With hybrid DFT (HSE06), we obtain for Fe2Al4O9 in P-3c1 an average volume per atom of 9.0 Å³/atom.
With r²SCAN+rVV10, we obtain for NiSn4 in Ccce (nonmagnetic calculation) an average volume per atom of 22.4 Å³/atom.
Calculations on Ca3Fe2O7 in Cmc21 with DFT (r2SCAN) yield an average volume per atom of 11.3 Å³/atom.
Calculations on Zr4Zn2O in C2/m with DFT (r2SCAN) yield an average volume per atom of 17.6 Å³/atom.
Measurements on Ag3PS4 (Pmn21) find a volume of 21.32 Å³/atom (diffraction). Calculations on silver thiophosphate in Pmn21 with hybrid DFT (HSE06) yield an average volume per atom of 22.0 Å³/atom.
Calculations on CaMo2O4 in Fd-3m with r²SCAN+U yield an average volume per atom of 13.7 Å³/atom.
Experiment gives Rb2KInF6 (Fm-3m) a volume of 18.78 Å³/atom (298 K, diffraction). With DFT (r2SCAN), we obtain for cubic Rb2KInF6 an average volume per atom of 19.0 Å³/atom.
Experimentally, Ta5Si3 (I4/mcm) has a volume of 15.44 Å³/atom (diffraction). Calculations on tetragonal pentatantalum trisilicide with DFT (PBEsol) yield an average volume per atom of 15.6 Å³/atom.